First-principles data

Al2 Mn1 O6 Pb1 (R3, no. 146) | vdW-DF-cx (remark: not the ground state) | net magnetic moment μ 0.30 μB per atom
RhCo3 (P-6m2), +1% uniaxial strain along [0001], other dimensions held | LDA | net magnetic moment μ 1.31 μB per atom
FeB (Pnma), spins alternating (010) planes | r²SCAN | net magnetic moment μ 0.00 μB per atom; vs observed: FeB (beta-FeB type, Pnma): saturation moment per atom = 0.55 μB (4 K, magnetometry)
O8 Rh1 S1 Se1 (Cm, no. 8) | HLE16 | net magnetic moment μ 0.09 μB per atom
L12 Ni3Fe (Pm-3m) | WC | net magnetic moment μ 1.18 μB per atom; vs observed: saturation moment per atom = 1.2 μB (Cu3Au type, 0 K, ordered state)
Sr2FeTaO6 (P4/mmm) | HSE | net magnetic moment μ 0.50 μB per atom
Cu2 Er1 La1 Si2 (P-3m1, no. 164) | GGA-PBEsol | net magnetic moment μ 0.45 μB per atom
Mn1 Pb4 Se4 Te1 (I-4, no. 82) | LDA | net magnetic moment μ 0.50 μB per atom
V8FeCoZn2 (I4/mmm) | mBEEF (remark: doubtful) | net magnetic moment μ 0.16 μB per atom
Co2 Fe1 Ni1 (I-4m2, no. 119), (001)-plane biaxial strain: +0.8% | LDA | net magnetic moment μ 1.52 μB per atom
Co1 Ga4 Mn3 (P4/mmm, no. 123) | r2SCAN-L | net magnetic moment μ 0.93 μB per atom
Al4 Fe2 Mn1 (R-3m, no. 166), external pressure of 10 GPa | LDA (remark: doubtful) | net magnetic moment μ 0.00 μB per atom
C2 Ga2 Mn1 Mo3 (P3m1, no. 156) | r²SCAN | net magnetic moment μ 0.29 μB per atom
Fe1 La1 O3 (R-3c, no. 167), moments alternating up-down-up-down | r²SCAN | net magnetic moment μ 0.00 μB per atom; vs observed: Fe1 La1 O3 (orthorhombic perovskite, Pnma): saturation moment per atom = 0.0088 μB (single crystal, in a saturating field, weak ferromagnetic moment of canted antiferromagnet)
Co2 Ni1 Pt1 Ru4 (Amm2, no. 38) | GGA-PBEsol | net magnetic moment μ 0.36 μB per atom
Mn2 Pd3 Pt3 (P1, no. 1) | r²SCAN | net magnetic moment μ 0.00 μB per atom
Cr2 Hf1 N5 Ti2 (R3m, no. 160), -3.6% biaxial strain parallel to (10-10), zero out-of-plane strain | GGA-PBEsol | net magnetic moment μ 0.36 μB per atom
Sb4MnSe8 (R-3m) | vdW-DF-cx | net magnetic moment μ 0.30 μB per atom
Cu2GaVS4 (I-4) | WC | net magnetic moment μ 0.25 μB per atom
N2 Te1 U2 (I4/mmm, no. 139) | HSE | net magnetic moment μ 0.80 μB per atom
Bi2 Cl1 Gd1 O4 (P4/mmm, no. 123) | PBEsol+SOC | net magnetic moment μ 0.87 μB per atom
Fe1 I3 (R-3, no. 148) | LDA (remark: doubtful: the smearing may have much effect on the result) | net magnetic moment μ 1.05 μB per atom
B2 Ce2 Ir1 Rh5 (I4/mmm, no. 139) | GGA-PBEsol | net magnetic moment μ 0.01 μB per atom
NbCo3NiAg (Cm), Cm order with 42% unlike pairs | r²SCAN (remark: doubtful) | net magnetic moment μ 0.75 μB per atom